| crystal | space group | experimental value | functional | remark | result |
|---|---|---|---|---|---|
| SnIrO4 | #14 | - | r2SCAN | - | density 9.09 g/cm³; energy above competing phases 53 meV/atom; cohesive energy 4.98 eV/atom |
| δ′-Ti2N | I41/amd | - | r2SCAN | - | mean surface energy of the equilibrium shape 2.177 J/m²; share of the equilibrium shape on its main form of face 54 %; flatness of the equilibrium shape 1; elongation of the equilibrium shape 1.01; sphericity of the equilibrium shape 0.87; formation energy of a 5 nm particle -1.205 eV per atom |
| Lu2Si2O7 | #12 | optical gap = 7.15 eV (10 K, exciton peak in synchrotron VUV luminescence excitation) | r²SCAN+rVV10 | - | computed band gap 5.19 eV |
| Y3Pd4Ga7(010) | #12 | - | r²SCAN+rVV10 | - | work function 4.25 eV |
| bridgmanite (MgSiO3) | #62 | - | r2SCAN | - | depth of the self-trapped hole's level 2.32 eV; hole self-trapping energy 0.83 eV; depth of the level of a hole self-trapped on O 2.32 eV |
| BaSr2(PO4)2 | #166 | - | HSE06 | - | volume 13.4 Å³ per atom |
| Ca2CdAs2(40-1) | #8 | - | r2SCAN | may be polar | surface energy 0.77 J/m² |
| Pd6P(001) | #14 | - | r2SCAN | - | surface energy 1.55 J/m² |